| Crystal | Symmetry | Case | measured | Theory | Remark | Result |
|---|---|---|---|---|---|---|
| Ti5Nb2N7 | #12 | ordering with C2/m symmetry, 48% of pairs unlike | - | PBE | - | volume per atom 9.9 Å³ per atom |
| ScGe2TaO8 | I-4 | - | - | PBE | - | calculated band-gap energy 3.39 eV |
| CsKFe4As4 | #65 | uniaxially strained by -2.25% along [100] | - | WC | - | net magnetization 0.32 μB/atom |
| HfSi | #65 | - | - | WC | - | electronic DOS in a window of about ±0.2 eV centered on the Fermi energy 0.428 states/eV per atom; average electron speed at the Fermi level 5.150 10⁵ m/s |
| ScInGa2O6 | P-3m1 | - | - | LDA | - | C13 150.4 GPa; C33 297.1 GPa; C44 102.8 GPa; Poisson's ratio (Hill) 0.320; longitudinal wave speed c_L in a polycrystal 7.317 km/s; transverse acoustic velocity v_T in polycrystalline form 3.768 km/s |
| MnFe2Ni9 | #164 | biaxial ε_∥ = -1.5%, (0001) plane | - | MEAM (force field) | - | strain energy 5.902 meV per atom; average in-plane stress (σ_xx + σ_yy)/2 (tensile > 0) -5.823 GPa |
| Mo6TlTe8 | R-3 | - | - | SCAN | - | electronic DOS in a window of about ±0.4 eV centered on the Fermi energy 0.370 states/eV per atom |
| NbSSe | - | two-dimensional structure, +2% in-plane biaxial strain | - | PBEsol | - | softest optical mode frequency at q = 0 (negative if unstable) 152.6 cm^-1 |
| Ag | - | - | volume = 16.87 Å³/atom (diffraction) | rSCAN | - | volume per atom 17.3 Å³ per atom |
| 2H-CuAlO2 | - | biaxial ε_∥ = -1.2%, (0001) plane | - | PBEsol | - | calculated band-gap energy 1.97 eV |
| InCu2AuSn2 | #107 | - | - | PBE | - | volume per atom 20.3 Å³ per atom |
| Zn6STe5 | #115 | - | - | LDA | - | CBM effective mass 0.08 m₀ |
| tetragonal LaOCl | P4/nmm | - | - | GW (G0W0@PBEsol) | - | calculated minimum direct band gap 6.992 eV |
| CdZnSSe | #187 | - | - | LDA | doubtful: it includes the strain energy of another functional's geometry | formation energy per atom -0.41 eV atom⁻¹ |
| Ni2GeSi | #26 | - | - | PBE | - | volume per atom 13.0 Å³ per atom |
| Al3As2Sb | #156 | - | - | PET-MAD-S 1.6 (machine-learned potential) | - | softest optical mode frequency at q = 0 (negative if unstable) 55.39 cm^-1 |
| Mg3Cu3S5Se | #156 | - | - | PET-OMat-S (machine-learned potential) | - | formation energy per atom -0.72 eV atom⁻¹ |
| ZrSn2S3Se3 | - | two-dimensional structure | - | r2SCAN | - | CBM effective mass 0.39 m₀ |
| Cd2PtZn | P4/mmm | -3.6% biaxial strain in the (001) plane | - | rev-vdW-DF2 | - | electronic DOS in a window of about ±0.2 eV centered on the Fermi energy 0.350 states/eV per atom |
| KSrMnO3 | #64 | - | - | PBE+U | - | largest single-site spin moment (m_max) 3.890 μ_B |
| WSeTe | - | two-dimensional structure, uniaxial strain ε_xx = +1.5%, x ∥ shortest lattice vector | - | PBEsol | - | calculated minimum direct band gap 1.411 eV |
| cubic BaTiO3 | #221 | - | band gap = 3.41 eV (thermal gap from high-temperature equilibrium conductivity (above 600 C), conductivity minimum vs PO2) | GW (G0W0@PBE) | - | calculated band-gap energy 3.02 eV |
| NaBr | #63 | - | - | PBE | - | CBM effective mass 0.33 m₀ |
| BAl2N3 | #156 | pressurized to 12 GPa | - | PBEsol | - | ΔV/V_0 -4.656 % |